DFT results

B2AsP (P-4m2) was studied in PBEsol, where its Hill shear modulus equals 143.7 GPa, its E$_{Hill}$ equals 329.4 GPa, its C11 equals 362.4 GPa, its C12 equals 26.07 GPa and its C13 equals 77.14 GPa.
MgZr2Al (P4/mmm) was studied in SevenNet-l3i5 (machine-learned potential), where its Hill shear modulus equals 24.32 GPa, its E$_{Hill}$ equals 66.41 GPa, its C11 equals 134.1 GPa, its C12 equals 62.85 GPa, its C13 equals 82.33 GPa and its C33 equals 77.44 GPa.
Bi1 Cd1 Li1 (F-43m, no. 216) was studied in PBEsol, where its Hill shear modulus equals 17.35 GPa, its E$_{Hill}$ equals 45.06 GPa, its C11 equals 53.79 GPa, its C12 equals 29.06 GPa, its C44 equals 21.77 GPa and its Poisson's ratio (Voigt–Reuss–Hill average) equals 0.299.
Within MACE-MPA-0 (machine-learned potential), NiPd3In8 (Pm-3m) is found to have a Hill shear modulus of 26.68 GPa, an E$_{Hill}$ of 70.82 GPa, a maximum zone-centre phonon frequency ω$_{max}$ of the modelled cell of 156.7 cm⁻¹, an excess enthalpy over a mechanical mixture of Fm-3m PdIn$_{2}$ and Fm-3m NiIn$_{2}$ of 1.052 meV atom⁻¹, a Poisson's ratio (Voigt–Reuss–Hill average) of 0.327 and a longitudinal sound velocity v$_{l}$ (polycrystalline) of 3.574 km/s.
Mg2Cd5Se2Te5 (R3m) was studied in SevenNet-0 (machine-learned potential), where its Hill shear modulus equals 10.49 GPa, its E$_{Hill}$ equals 28.67 GPa, its C11 equals 49.92 GPa, its C12 equals 27.86 GPa, its C13 equals 27.10 GPa and its C33 equals 60.30 GPa.
Within PET-OMAD-S (machine-learned potential), KCdBiCl6 (P312) is found to have a Hill shear modulus of 5.11 GPa, an E$_{Hill}$ of 13.68 GPa, a C11 of 29.89 GPa, a C12 of 18.03 GPa, a C13 of 10.08 GPa and a C33 of 12.07 GPa.
Experiment gives InAs (F-43m) a shear modulus of 28 GPa and a Young's modulus of 76 GPa (polycrystal). Within PET-OMAD-S (machine-learned potential), wurtzite InAs is found to have a Hill shear modulus of 24.30 GPa, an E$_{Hill}$ of 63.14 GPa, a C11 of 86.48 GPa, a C12 of 40.02 GPa, a C13 of 29.88 GPa and a C33 of 98.70 GPa.
Ag4 Ge2 S4 Se1 Te1 (Cm, no. 8) was studied in PET-OMat-S (machine-learned potential), where its Hill shear modulus equals 14.21 GPa, its E$_{Hill}$ equals 38.75 GPa, its maximum zone-centre phonon frequency ω$_{max}$ of the modelled cell equals 374.5 cm⁻¹, its excess enthalpy over a mechanical mixture of Cmc21 Ag$_{2}$GeS$_{2}$Se and Cmc21 Ag$_{2}$GeS$_{2}$Te equals 2.827 meV atom⁻¹, its Poisson's ratio (Voigt–Reuss–Hill average) equals 0.363 and its longitudinal sound velocity v$_{l}$ (polycrystalline) equals 3.623 km/s.
Within PBEsol, Cu1 I2 Li4 N1 (Immm, no. 71) is found to have a Hill shear modulus of 16.46 GPa, an E$_{Hill}$ of 42.25 GPa, a Poisson's ratio (Voigt–Reuss–Hill average) of 0.283, a longitudinal sound velocity v$_{l}$ (polycrystalline) of 3.761 km/s and a speed of sound (shear waves, polycrystal) of 2.068 km/s.
Ag4SiGeTe6 (Cm) was studied in PBEsol, where its Hill shear modulus equals 13.97 GPa, its E$_{Hill}$ equals 38.27 GPa, its maximum zone-centre phonon frequency ω$_{max}$ of the modelled cell equals 345.8 cm⁻¹, its excess enthalpy over a mechanical mixture of Imm2 Ag$_{2}$GeTe$_{3}$ and Imm2 Ag$_{2}$SiTe$_{3}$ equals -1.345 meV atom⁻¹, its Poisson's ratio (Voigt–Reuss–Hill average) equals 0.370 and its longitudinal sound velocity v$_{l}$ (polycrystalline) equals 3.358 km/s.
Ga2 N4 Sn1 Zn1 (Pmm2, no. 25) was studied in PBEsol, where its Hill shear modulus equals 79.78 GPa, its E$_{Hill}$ equals 205.6 GPa, its Poisson's ratio (Voigt–Reuss–Hill average) equals 0.288, its longitudinal sound velocity v$_{l}$ (polycrystalline) equals 6.499 km/s, its speed of sound (shear waves, polycrystal) equals 3.545 km/s and its Θ$_{D}$ (elastic) equals 508.4 K.
Within SevenNet-l3i5 (machine-learned potential), Sr3InO (Pm-3m) is found to have a Hill shear modulus of 21.18 GPa, an E$_{Hill}$ of 53.50 GPa, a C11 of 61.99 GPa, a C12 of 25.45 GPa, a C44 of 23.37 GPa and a Poisson's ratio (Voigt–Reuss–Hill average) of 0.263.
Ag1 Br6 Ca1 Li1 Pb1 (R3, no. 146) was studied in PBEsol, where its Hill shear modulus equals 7.45 GPa, its E$_{Hill}$ equals 20.46 GPa, its C11 equals 36.62 GPa, its C12 equals 22.94 GPa, its C13 equals 22.05 GPa and its C33 equals 34.86 GPa.
Cl6 Cs1 In1 Pb1 (P312, no. 149) was studied in PBEsol, where its Hill shear modulus equals 3.86 GPa, its E$_{Hill}$ equals 10.53 GPa, its C11 equals 23.76 GPa, its C12 equals 17.07 GPa and its C13 equals 9.44 GPa.
Within PET-OMat-S+D3(BJ) (machine-learned potential), O10 Ta3 V1 (P1, no. 1) is found to have a Hill shear modulus of 71.34 GPa, an E$_{Hill}$ of 179.9 GPa, a maximum zone-centre phonon frequency ω$_{max}$ of the modelled cell of 932.8 cm⁻¹, an excess enthalpy over a mechanical mixture of C2/c Ta$_{2}$O$_{5}$ and C2/c V$_{2}$O$_{5}$ of 12.24 meV atom⁻¹, a Poisson's ratio (Voigt–Reuss–Hill average) of 0.261 and a longitudinal sound velocity v$_{l}$ (polycrystalline) of 5.366 km/s.
Within PBEsol, Au1 Cu1 Ga2 Se4 (I-4, no. 82) is found to have a Hill shear modulus of 24.00 GPa, an E$_{Hill}$ of 64.48 GPa, a C11 of 90.13 GPa, a C12 of 58.77 GPa, a C13 of 58.15 GPa and a C33 of 87.66 GPa.
Within PET-OMAD-S (machine-learned potential), Mo1 N4 Nb1 Ti2 (P-6m2, no. 187) is found to have a Hill shear modulus of 174.8 GPa, an E$_{Hill}$ of 437.4 GPa, a C11 of 502.4 GPa, a C12 of 145.1 GPa, a C13 of 189.2 GPa and a C33 of 605.6 GPa.
Within PBEsol, Cd4 Hg2 S3 Se2 Te1 (Cm, no. 8) is found to have a Hill shear modulus of 14.93 GPa, an E$_{Hill}$ of 40.92 GPa, a maximum zone-centre phonon frequency ω$_{max}$ of the modelled cell of 279.6 cm⁻¹, an excess enthalpy over a mechanical mixture of Cm Cd$_{4}$Hg$_{2}$S$_{3}$Te$_{3}$ and Cm Cd$_{4}$Hg$_{2}$S$_{3}$Se$_{3}$ of 8.056 meV atom⁻¹, a Poisson's ratio (Voigt–Reuss–Hill average) of 0.370 and a longitudinal sound velocity v$_{l}$ (polycrystalline) of 3.419 km/s.
Hf1 In1 Zn1 (P6$_{3}$/mmc, no. 194) was studied in MACE-MPA-0 (machine-learned potential), where its Hill shear modulus equals 53.58 GPa, its E$_{Hill}$ equals 135.3 GPa, its C11 equals 152.7 GPa, its C12 equals 57.22 GPa, its C13 equals 73.61 GPa and its C33 equals 140.0 GPa.
Au1 Cu1 In2 Te4 (I-4, no. 82) was studied in PBEsol, where its Hill shear modulus equals 18.19 GPa, its E$_{Hill}$ equals 48.73 GPa, its C11 equals 65.34 GPa, its C12 equals 43.25 GPa, its C13 equals 43.20 GPa and its C33 equals 65.39 GPa.
Within PBEsol, Mg3ZnSn2O8 (R-3m) is found to have a Hill shear modulus of 61.44 GPa, an E$_{Hill}$ of 162.7 GPa, a C11 of 256.9 GPa, a C12 of 111.5 GPa and a C13 of 94.14 GPa.
Within SevenNet-0 (machine-learned potential), In3GaP2Sb2 (R3m) is found to have a Hill shear modulus of 15.96 GPa, an E$_{Hill}$ of 42.51 GPa, a C11 of 63.64 GPa, a C12 of 30.77 GPa, a C13 of 29.72 GPa and a C33 of 72.01 GPa.
Br5 Cs3 Li2 (Imm2, no. 44) was studied in PET-OMAD-S (machine-learned potential), where its Hill shear modulus equals 7.80 GPa, its E$_{Hill}$ equals 20.11 GPa, its Poisson's ratio (Voigt–Reuss–Hill average) equals 0.289, its longitudinal sound velocity v$_{l}$ (polycrystalline) equals 2.518 km/s, its speed of sound (shear waves, polycrystal) equals 1.371 km/s and its Θ$_{D}$ (elastic) equals 142.7 K.
Within LDA, rock-salt CaTe (Fm-3m) is found to have a Hill shear modulus of 27.98 GPa, an E$_{Hill}$ of 69.47 GPa, a C11 of 105.9 GPa, a C12 of 14.18 GPa, a C44 of 19.88 GPa and a Poisson's ratio (Voigt–Reuss–Hill average) of 0.241.
Cu2 La1 Mg2 (I4/mmm, no. 139) was studied in MACE-MPA-0 (machine-learned potential), where its Hill shear modulus equals 13.16 GPa, its E$_{Hill}$ equals 36.11 GPa, its C11 equals 52.53 GPa, its C12 equals 48.28 GPa, its C13 equals 37.30 GPa and its C33 equals 72.50 GPa.
Within PET-MAD-S 1.6 (machine-learned potential), zincblende BeS is found to have a Hill shear modulus of 66.92 GPa, an E$_{Hill}$ of 162.7 GPa, a C11 of 156.1 GPa, a C12 of 65.00 GPa, a C44 of 86.62 GPa and a Poisson's ratio (Voigt–Reuss–Hill average) of 0.216.
Within PET-OMat-S (machine-learned potential), Cd2 S3 Se1 Sn1 (Cm, no. 8) is found to have a Hill shear modulus of 13.06 GPa, an E$_{Hill}$ of 33.43 GPa, a maximum zone-centre phonon frequency ω$_{max}$ of the modelled cell of 324.2 cm⁻¹, an excess enthalpy over a mechanical mixture of I-42m Cd$_{2}$SnSe$_{4}$ and I-42m Cd$_{2}$SnS$_{4}$ of 1.421 meV atom⁻¹, a Poisson's ratio (Voigt–Reuss–Hill average) of 0.280 and a longitudinal sound velocity v$_{l}$ (polycrystalline) of 3.152 km/s.
Within PET-OMAD-S (machine-learned potential), In7 P1 Sb6 (I-4m2, no. 119) is found to have a Hill shear modulus of 20.26 GPa, an E$_{Hill}$ of 52.79 GPa, a C11 of 75.73 GPa, a C12 of 19.14 GPa, a C13 of 37.19 GPa and a C33 of 63.24 GPa.
As2 Au1 Ba1 Nb1 (I-4m2, no. 119) was studied in MACE-MPA-0 (machine-learned potential), where its Hill shear modulus equals 21.23 GPa, its E$_{Hill}$ equals 56.95 GPa, its C11 equals 104.5 GPa, its C12 equals 54.96 GPa, its C13 equals 37.63 GPa and its C33 equals 79.82 GPa.
Within PBEsol, B1 Cu1 Ga1 Na1 O4 (I-4, no. 82) is found to have a Hill shear modulus of 46.67 GPa, an E$_{Hill}$ of 125.4 GPa, a C11 of 234.7 GPa, a C12 of 94.83 GPa and a C13 of 123.7 GPa.
Within SevenNet-l3i5 (machine-learned potential), Ag2 F6 Rb1 Rh1 (R-3, no. 148) is found to have a Hill shear modulus of 9.68 GPa, an E$_{Hill}$ of 26.65 GPa, a C11 of 57.53 GPa, a C12 of 40.67 GPa, a C13 of 25.02 GPa and a C33 of 41.26 GPa.
Measurements on Mg1 O3 Si1 (Pnma) find a shear modulus of 172.9 GPa (polycrystal, Brillouin scattering). Measurements on Mg1 O3 Si1 (enstatite, Pbca) find a Poisson's ratio of 0.22 and a Debye temperature of 731 K (from elastic constants, from room-temperature mean sound velocity). Measurements on Mg1 O3 Si1 (perovskite, Pnma) find a longitudinal speed of sound of 10.94 km/s (298 K) and a transverse speed of sound of 6.69 km/s (298 K). Measurements on Mg1 O3 Si1 (phase not stated) find a Young's modulus of 90 GPa (ceramic). Mg1 O3 Si1 (Ibam, no. 72) was studied in MACE-MPA-0 (machine-learned potential), where its Hill shear modulus equals 35.84 GPa, its E$_{Hill}$ equals 98.06 GPa, its Poisson's ratio (Voigt–Reuss–Hill average) equals 0.368, its longitudinal sound velocity v$_{l}$ (polycrystalline) equals 8.613 km/s, its speed of sound (shear waves, polycrystal) equals 3.937 km/s and its Θ$_{D}$ (elastic) equals 542.8 K.